{"formula": "hexagonal Pd2In3", "sg": "P63/mmc, no. 194", "xc": "rMS-RPBEl", "formation energy per atom [eV atom⁻¹]": -0.37, "experiment": "Pd2In3 (P-3m1): formation enthalpy -276.1 kJ/mol (powder, 320 K, tin solution calorimetry)"}
{"formula": "SrScAgTe3", "sg": "C2/m", "xc": "rSCAN", "remark": "doubtful: it includes the strain energy of another functional's geometry", "formation energy per atom [eV atom⁻¹]": -1.25}
{"formula": "cubic TaCo4Au", "sg": "F-43m, no. 216", "xc": "HSE", "remark": "doubtful", "formation energy per atom [eV atom⁻¹]": -0.14}
{"formula": "HfFeRhAl", "sg": "F-43m", "xc": "GGA-PBEsol", "formation energy per atom [eV atom⁻¹]": -0.75}
{"formula": "AsS2", "sg": "P63/mmc", "xc": "r2SCAN+D3(BJ)", "formation energy per atom [eV atom⁻¹]": 0.26}
{"formula": "orthorhombic CFN", "sg": "Pmmn, no. 59", "xc": "vdW-DF3-opt1", "formation energy per atom [eV atom⁻¹]": -0.04}
{"formula": "orthorhombic iridium dinitride", "sg": "Pnnm, no. 58", "xc": "RPA@r2SCAN", "formation energy per atom [eV atom⁻¹]": 0.57}
{"formula": "tetragonal TiSnSe", "sg": "P4/nmm, no. 129", "xc": "PET-OMAD-S (machine-learned potential)", "formation energy per atom [eV atom⁻¹]": -0.58}
{"formula": "UCo2Si2", "sg": "P4/nmm", "xc": "GGA-PBEsol", "formation energy per atom [eV atom⁻¹]": -0.64}
{"formula": "monoclinic Ni2CuTe6", "sg": "C2/m, no. 12", "xc": "r2SCAN+rVV10", "formation energy per atom [eV atom⁻¹]": -0.16}
{"formula": "dolomite-type MgCdC2O6", "xc": "r²SCAN", "formation energy per atom [eV atom⁻¹]": -1.90}
{"formula": "tetragonal UNiSb2", "sg": "P4/nmm, no. 129", "xc": "r²SCAN", "remark": "not the ground state; doubtful", "formation energy per atom [eV atom⁻¹]": -0.52}
{"formula": "K2PdHg2Cl8", "sg": "C2/m", "xc": "r²SCAN", "formation energy per atom [eV atom⁻¹]": -1.25}
{"formula": "monoclinic Ta2SnTe6", "sg": "C2/m, no. 12", "xc": "optB86b-vdW", "remark": "doubtful: it includes the strain energy of another functional's geometry", "formation energy per atom [eV atom⁻¹]": -0.26}
{"formula": "rhombohedral NbMoS2Se2", "sg": "R3m, no. 160", "xc": "DFT-LDA", "remark": "doubtful: it includes the strain energy of another functional's geometry", "formation energy per atom [eV atom⁻¹]": -0.95}
{"formula": "monoclinic Cu3Cd2AsO6", "sg": "C2/m, no. 12", "xc": "DFT-LDA", "remark": "doubtful: it includes the strain energy of another functional's geometry", "formation energy per atom [eV atom⁻¹]": -1.12}
{"formula": "Cu4BeZnGe2Se6Te2", "sg": "Pm", "xc": "PET-OMat-S (machine-learned potential)", "formation energy per atom [eV atom⁻¹]": -0.30}
{"formula": "tetragonal BaPbTa2O6", "sg": "P4/mmm, no. 123", "xc": "r2SCAN+rVV10", "remark": "doubtful: it includes the strain energy of another functional's geometry", "formation energy per atom [eV atom⁻¹]": -2.77}
{"formula": "rhombohedral tristrontium aluminate", "sg": "R-3c, no. 167", "xc": "DFT-LDA", "remark": "doubtful: it includes the strain energy of another functional's geometry", "formation energy per atom [eV atom⁻¹]": -3.13, "experiment": "Sr3Al2O6 (Pa-3): formation enthalpy -3544.7 kJ/mol (298 K)"}
{"formula": "TiV3Mn8", "sg": "P-4m2", "xc": "PET-OMat-S (machine-learned potential)", "formation energy per atom [eV atom⁻¹]": -0.17}
{"formula": "orthorhombic Pd4AuCuSn2", "sg": "Pmmm, no. 47", "xc": "SOGGA11", "formation energy per atom [eV atom⁻¹]": -0.40}
{"formula": "SiO2", "sg": "I41/amd", "xc": "r2SCAN+D3(BJ)", "remark": "doubtful: it includes the strain energy of another functional's geometry", "formation energy per atom [eV atom⁻¹]": -2.78, "experiment": "SiO2 (alpha quartz, P3121): formation enthalpy -910.94 kJ/mol"}
{"formula": "monoclinic Ag2HgPbS2Te2", "sg": "C2, no. 5", "xc": "GGA-PBEsol", "formation energy per atom [eV atom⁻¹]": -0.08}
{"formula": "tetragonal Y2OsPt3Si4", "sg": "P-4m2, no. 115", "xc": "r2SCAN+rVV10", "formation energy per atom [eV atom⁻¹]": -1.11}
{"formula": "orthorhombic MnFe4Pt3Co4", "sg": "Pmmm, no. 47", "xc": "r²SCAN", "formation energy per atom [eV atom⁻¹]": -0.21}
{"formula": "monoclinic Pb4Se5S", "sg": "C2/m, no. 12", "xc": "HSE", "remark": "doubtful: it includes the strain energy of another functional's geometry", "formation energy per atom [eV atom⁻¹]": -0.28}
{"formula": "Mg2CdZnS4", "sg": "Cm", "case": "Cm order", "xc": "PET-OMat-S (machine-learned potential)", "formation energy per atom [eV atom⁻¹]": -1.07}
{"formula": "SrAuBi", "sg": "P-6m2", "xc": "PET-MAD-S 1.6 (machine-learned potential)", "formation energy per atom [eV atom⁻¹]": -0.82}
{"formula": "SnGe3Se2Te2", "sg": "R3m", "xc": "DFT-LDA", "remark": "doubtful: it includes the strain energy of another functional's geometry", "formation energy per atom [eV atom⁻¹]": -0.22}
{"formula": "tetragonal EuCuSF", "sg": "P4/nmm, no. 129", "xc": "SevenNet-l3i5 (machine-learned potential)", "formation energy per atom [eV atom⁻¹]": -2.04}
{"formula": "PbCd4S3Se2", "sg": "Imm2", "xc": "PET-MAD-S 1.6 (machine-learned potential)", "formation energy per atom [eV atom⁻¹]": -0.71}
{"formula": "tetragonal InSnTe2", "sg": "P4/mmm, no. 123", "xc": "mBEEF", "formation energy per atom [eV atom⁻¹]": -0.26}